AgCu<sub>2</sub>Sn, (100) slab, ≈9-Å-thick layer with the outermost Sn substituted by Al, indices in the ordered crystal's lattice basis; DFT-PBEsol; mean nearest-neighbour distance: 2.596 Å; distance between the outermost atomic planes: 6.626 Å; nearest-neighbour distance from a substitution site to the rest of the slab: 2.510 Å
monoclinic YNbO<sub>4</sub>(110) surface, d<sub>slab</sub> = 14.4 Å; DFT-PBE; theoretical band gap: 3.55 eV; vs measured: bulk YNbO4 (C2/c): band gap 4.1 eV (powder, absorption edge and luminescence excitation)
rhombohedral ZnSnO<sub>3</sub> [R32], neutral Zn antisite on the Sn site (ZnSn), periodic cell with 40 atoms; PBE+U; total spin moment per cell: 2 Bohr magnetons; maximum site-projected spin moment: 0.229 Bohr magnetons
monoclinic As<sub>2</sub>Se<sub>3</sub> [P2<sub>1</sub>/c], ultrathin sheet, 2L; DFT-HSE06; theoretical band gap: 1.81 eV; vs measured: bulk As2Se3 (monoclinic, P21/c): optical gap 2.0 eV (single crystal, 10 K, direct-transition fit to absorption edge)
hexagonal AlN [P-6m2], ultrathin sheet, 2L; rVV10; mean nearest-neighbour distance: 1.811 Å; distance between the outermost atomic planes: 3.040 Å; average interlayer spacing: 3.023 Å
δ-WN(11-20) surface [P-6m2], d<sub>slab</sub> = 7.2 Å; PET-MAD-S 1.6 (machine-learned potential); surface energy σ: 1.97 J/m^2
trigonal InGaPAs(11-20) surface [P3m1], d<sub>slab</sub> = 8.1 Å; DFT-PBEsol; surface energy σ: 0.48 J/m^2
HfZrO4 [Pc], (010) surface, 5.2 Å film; DFT-PBEsol; surface energy σ: 1.35 J/m^2
alpha-quartz SiO<sub>2</sub>(0001) surface, d<sub>slab</sub> = 5.5 Å; PBE+D3 (remark: doubtful: it includes the strain energy of another functional's geometry); surface energy σ: 2.33 J/m^2; vs measured: SiO2 (quartz, P3121): mean surface energy 0.78 J/m² (powder)
cubic LuCu<sub>5</sub> [F-43m], Zn substitutional on Cu (ZnCu) (16-fold site), substitution level 1/20; DFT-PBE; density of electronic states g(E) within roughly 0.4 eV on either side of the Fermi level: 0.482 states/eV per atom
GeSSe, ultrathin sheet; PW91 (remark: doubtful); ionization energy: 6.10 eV
orthorhombic NbW<sub>2</sub>Mo<sub>2</sub>(010) surface [Fmm2], d<sub>slab</sub> = 6.7 Å; AM05; density of electronic states g(E) within roughly 0.2 eV on either side of the Fermi level: 0.993 states/eV per atom
4H-SiC [P63mc], neutral C-on-Si antisite (site 2 of 2), 32-atom cell; PBE0; theoretical width of the largest electronic gap close to E<sub>F</sub>: 3.154 eV; theoretical electronic gap between occupied and empty levels: 3.154 eV; vs measured: undoped SiC (4H, P63mc): band gap 3.23 eV (indirect)
η-TiNi3 [P63/mmc], (0001) surface, 18.5 Å film; DFT-PBEsol; workfunction: 5.09 eV
Mg2PdZn [P4/mmm], (110) surface, 4.5 Å film; DFT-PBE; density of electronic states g(E) within roughly 0.2 eV on either side of the Fermi level: 0.483 states/eV per atom
Ti5Al2C3 [R-3m], Pb substituting for Al, 16.7% Pb; DFT-r2SCAN; density of electronic states g(E) within roughly 0.4 eV on either side of the Fermi level: 0.323 states/eV per atom